Calculated properties

r2SCAN meta-GGA gives SnCd5S2Te4 (Cm) a ρ of 6.609 g/cc, an average nearest-neighbor distance of 2.807 Å, a cell length b of 4.229 Å, a unit cell dimension c of 8.470 Å, a conventional unit cell angle β of 103.6 deg and an average Cd-site bond length (6 nearest neighbors) of 2.975 Å.
TM gives tetragonal Al4PAs2Sb (I-4) a formation energy from the elements of -0.32 eV/atom.
N12 gives orthorhombic InCu2Bi (Pmmn) an electronic DOS in a window of about ±0.2 eV centered on the Fermi energy of 0.358 states/eV per atom.
PET-MAD-S 1.6 (machine-learned potential) gives LiBiCl6 (P312) a compression modulus of 16 GPa.
SCAN predicts that cubic VCu (Pm-3m) has a cell volume per atom of 12.5 A^3/atom.
DFT (PBEsol) gives tetragonal PrIrSi (P4/nmm) a frequency of the lowest Γ-point optical mode (negative values denote imaginary frequencies) of 101.3 cm-1.
LDA+SOC predicts that tetragonal ordered Ba0.5Ca0.5Te (P4/mmm) (on the lattice of SrCaTe2) has a calculated minimum direct band gap of 0.824 eV.
HSE06 hybrid DFT gives orthorhombic YTaO4 (Cmc2_1) a compression modulus of 116 GPa.
mBEEF gives cubic TaPtAl (F-43m) an electron band mass of 0.12 m_0.
DFT (PBEsol) predicts that orthorhombic SiC (Imm2) (remark: without LO-TO splitting) has a highest phonon wavenumber at q = 0 (without LO–TO splitting) of 917 cm-1. In the lab, SiC (3-layer polytype, F-43m) shows a highest zone-centre phonon of 795 cm⁻¹ (Raman).
DSH predicts that monoclinic Ag2MgSiS3Se (Cm) has a calculated minimum direct band gap of 2.844 eV.
DFT (PBEsol) gives Mg3Zn2S3Se2 (R3m) (-0.75% uniaxial strain along [1-100]) a low-frequency dielectric constant of 8.0.
HSE06 hybrid DFT gives tetragonal MnAgZnIn (P4mm) (-2.25% uniaxial strain along [110]) (remark: doubtful: it relaxed to a cell whose proportions differ from the given one's by over 8%) a cell volume per atom of 17.8 A^3/atom.
r2SCAN meta-GGA predicts that rhombohedral BaIr (R-3m) (at 4 GPa) (remark: doubtful) has a net magnetization of 0.00 μ_B/atom.
GW (G0W0 from HSE06) gives tetragonal Zn4SSeTe2 (P-42m) a calculated electronic band gap of 2.27 eV.
sX-LDA predicts that monoclinic K2AgTlI4 (P2/m) has a calculated electronic band gap of 2.98 eV.